TiSnPtS4Se2 [Cm, monoclinic] was studied in rev-vdW-DF2, where its formation energy equals -0.72 eV per atom.

A substitutional Bi impurity at the Zr site (site 1 of 2) in Zr4SnS8 [R-3m, rhombohedral] (substitution level 1/8) was studied in DFT-r2SCAN, where its substitution energy equals 4.02 eV.

A neutral Sn antisite on the vanadium site in Ta3V4Sn [P4/mmm, tetragonal] (32-atom cell, μ_i = μ_i(pure element)) was studied in r2SCAN+SOC (remark: doubtful: it includes the strain energy of another functional's geometry), where its formation energy equals 1.11 eV.

Within DFT-PBEsol, the (100) facet of Mg2LaPt2 [I4/mmm, tetragonal] (8.1 Å slab) is found to have a surface energy of 1.17 J/m².

Within DFT-HSE06, CsMgTlCl6 [P312, trigonal] is found to have a volume of 33.7 Å³ per atom.

Within DFT-HSE06, SiCO4 [P1, triclinic] is found to have a formation energy of -1.90 eV per atom.

Within DFT-PBEsol, a (10-10)-cut slab of Ti3Ni3GeSi2 (approximately 10 Å thick, indexed in the unit cell of the ordered structure) is found to have a density of states within about 0.2 eV of the Fermi level of 0.764 states/eV per atom.

Mo substituting for Zr in monoclinic ZrO2 [P21/c] (1 in 8) was studied in GW (G₀W₀@r2SCAN) (remark: doubtful), where its calculated widest gap near the Fermi level equals 2.804 eV. In the lab, undoped ZrO2 (P21/c) shows a band gap of 5.5 eV.

Pd8CdGa3 [P1, triclinic] was studied in optPBE-vdW (remark: doubtful: it includes the strain energy of another functional's geometry), where its energy of mixing from Pd2Cd and Pd2Ga in the C2/m structure equals -0.258 meV/atom.

Within DFT-PBEsol, a substitutional Os impurity at the U site in cubic double perovskite Ba2UZnO6 (substitution level 1/4) is found to have a lattice constant a of 8.280 Å, a mean distance from the doped site to its 6 nearest neighbours of 1.927 Å and a change in volume per atom of -2.385 %.

The (100) facet of LaYBC2 [I4mm, tetragonal] (9.4 Å slab) was studied in BEEF-vdW, where its density of states within about 0.2 eV of the Fermi level equals 0.557 states/eV per atom.

A neutral vacant Cd site (site 2 of 2) in MgCd2Hg2S5 [Imm2, orthorhombic] (30-atom cell, μ_i = μ_i(pure element)) was studied in MACE-MPA-0 (machine-learned potential), where its formation energy equals 3.06 eV.

A neutral vacant Mn site (next to 4 Cr and 4 V) in VCr2Mn3 [P4/mmm, tetragonal] (24-atom cell, μ_i = μ_i(pure element)) was studied in rVV10 (remark: doubtful: it includes the strain energy of another functional's geometry), where its formation energy equals 1.85 eV.

Neutral N in an interstitial position in PdIn2 [I4/mcm, tetragonal] (simulation box of 24 atoms) was studied in DFT-r2SCAN, where its density of states within about 0.4 eV of the Fermi level equals 0.378 states/eV per atom.

Within optPBE-vdW, the (101) facet of CaTaGe [P4/nmm, tetragonal] (3.6 Å slab) is found to have a calculated band gap of 0.00 eV.

A neutral vacant Mn site in RbCuMnTe2 [Imm2, orthorhombic] (30-atom cell, μ_i = μ_i(pure element)) was studied in DFT-r2SCAN, where its formation energy equals 1.86 eV.

Ti8Co2PdSb4 [C2, monoclinic] was studied in r2SCAN+SOC, where its density of states within about 0.4 eV of the Fermi level equals 0.856 states/eV per atom.

The (100) facet of CaCuSn [P4/nmm, tetragonal] (8.9 Å slab) was studied in DFT-HSE06, where its calculated band gap equals 0.00 eV.

Within DFT-PBEsol, the (001) facet of NiSeS [P213, cubic] (5.7 Å slab) is found to have a surface energy of 0.36 J/m².

Within r2SCAN+SOC, a neutral vacant Ba site (14-fold site) in Ba3In5 [P63/mmc, hexagonal] (simulation box of 32 atoms) is found to have a density of states within about 0.4 eV of the Fermi level of 0.508 states/eV per atom.

Within rVV10, the (100) facet of CaHOF [Pmn21, orthorhombic] (10.6 Å slab) is found to have an ionization potential of 5.94 eV.

Within MS0, the (100) facet of TiRuSi [Pnma, orthorhombic] (12.1 Å slab) (remark: doubtful: it includes the strain energy of another functional's geometry) is found to have a surface energy of 2.90 J/m².

FePtNi4 [P2/m, monoclinic] was studied in DFT-PBEsol, where its density of states within about 0.4 eV of the Fermi level equals 1.077 states/eV per atom, its spin polarisation near the Fermi level equals -56.27 %, its shear modulus (Hill average) equals 103.4 GPa, its Young's modulus (Hill average) equals 269.4 GPa, its largest spin moment on one atom equals 2.952 μB and its Poisson's ratio (Hill average) equals 0.303.

Within PET-MAD-S 1.6 (machine-learned potential), Al5PSb4 [Imm2, orthorhombic] is found to have a volume of 27.5 Å³ per atom.